{"compound": "Sn4O4TeS3", "space_group": "I4mm, #107", "method": "rev-vdW-DF2", "volume [Å³ per atom]": 17}
{"compound": "PtMgF6", "space_group": "P-31c, #163", "method": "HSE06", "remark": "doubtful: it includes the strain energy of another functional's geometry", "E_form [eV atom⁻¹]": -2.3}
{"compound": "Sn4P5N3", "space_group": "R3", "method": "r2SCAN", "E_form [eV atom⁻¹]": 0.2}
{"compound": "InZn2Pd3", "space_group": "P4/mmm, #123", "system": "-2.4% [100] uniaxial strain", "method": "r2SCAN", "theoretical bandgap [eV]": 0.0}
{"compound": "PtI3 (platinum triiodide)", "space_group": "P321, #150", "method": "LAK", "D(E) averaged from about 0.4 eV below to about 0.4 eV above EF [states/eV per atom]": 0.586}
{"compound": "AlNd2NO3", "space_group": "I4mm, #107", "method": "PBEsol", "volume [Å³ per atom]": 12, "lab value": "volume = 12.28 Å³/atom (diffraction)"}
{"compound": "NiCo4", "space_group": "Immm, #71", "method": "EAM (force field)", "remark": "without LO-TO splitting", "maximum zone-center phonon frequency (no LO-TO splitting) [cm⁻¹]": 321}
{"compound": "InBNP", "space_group": "C2/m, #12", "method": "HSE03", "electron effective mass [m₀]": 0.52}
{"compound": "Sn8Ni7Cu", "space_group": "P-3m1, #164", "method": "r2SCAN", "volume [Å³ per atom]": 17}
{"compound": "VK3Te4", "space_group": "I-43m, #217", "method": "r2SCAN+D3(BJ)-ATM", "E_form [eV atom⁻¹]": -0.9}
{"compound": "Ru2SrSiP", "space_group": "I4mm, #107", "method": "r2SCAN", "volume [Å³ per atom]": 18}
{"compound": "NbW2Re4", "space_group": "I4mm", "method": "LDA", "remark": "doubtful: it includes the strain energy of another functional's geometry", "E_form [eV atom⁻¹]": 0.1}